Pb2HfTiO6 in I4mm, +1% biaxial strain in the (100) plane by PBEsol => volume 13.3 Å³/atom
Au3Cu5Sn8 in Pm, +3% uniaxial strain along [001] by WC => DOS within ~0.4 eV of E_F 0.330 states/eV per atom
HfSnSi₂O₈ in P2 by r2SCAN => electron effective mass 0.49 m_0
Sr₄Fe₄O₁₁ in Cmmm, ε_[001] = -1%, uniaxial by r2SCAN => DOS within ~0.4 eV of E_F 0.193 states/eV per atom, spin polarization ratio near the Fermi energy -37.97 %, largest on-site spin moment 3.826 μB, E(ε) − E(0) 1.073 meV atom⁻¹, σ (uniaxial, tension positive) -2.638 GPa; vs expt.: unstrained Sr4Fe4O11 (orthorhombic oxygen-vacancy-ordered perovskite, Cmmm): ordered moment = 3.55 μB (powder, for Fe, neutron diffraction)
WHf₅Cr₂N₈ in Cm by PBEsol (remark: not the ground state) => average distance from the Hf site to its 6 nearest neighbors 2.226 angstrom
ZrS₃ in P2₁/m by PBE+D3(BJ) (remark: doubtful) => static k value 11.2
elpasolite (K₂NaAlF₆), under biaxial strain of +2% in the (111) plane by r2SCAN => volume 13.6 Å³/atom; vs expt.: unstrained K2NaAlF6 (Fm-3m): volume = 13.36 Å³/atom (diffraction)
Pb₂SnTiO₆ in P4mm by PBEsol+U => hole conductivity effective mass (directional harmonic mean) 0.703 m_0
B2Te5 in I4/m by r²SCAN+D4 => volume 26.6 Å³/atom
Sc₄Te₂Se in R-3m, under biaxial strain of -3% in the (0001) plane, other dimensions fixed by PBEsol => mean nearest-neighbor separation 2.765 angstrom, minimum distance from Sc to its nearest neighbors 2.634 angstrom, distance from Sc to its farthest first-shell neighbor 3.164 angstrom
ZnGeN₂ in P3m1, under biaxial strain of +1.5% in the (0001) plane by PET-OMat-S+D3(BJ) (machine-learned potential) => volume 11.9 Å³/atom; vs expt.: unstrained ZnGeN2 (Pna21): volume = 11.40 Å³/atom (diffraction)
MgZn5O6 in Cm, -2.4% uniaxial strain along [100] by LDA => calculated smallest direct gap 0.995 eV